CePtSi2 (Cmcm): theory against experiment

Volume. Calculations give 18.98 Å³/atom with MACE-MPA-0 (machine-learned potential), 19.04 Å³/atom with r2SCAN meta-GGA, 18.71 Å³/atom with CHGNet 0.3.0 (machine-learned potential) and 18.9 Å³/atom with DFT (PBE). Measurements give 18.99 Å³/atom (diffraction).

Band gap. Calculations give 0.00 eV with DFT-LDA, 0.00 eV with r2SCAN meta-GGA and 0.00 eV with DFT (PBE). In the lab it is 0 eV (a metal, no gap).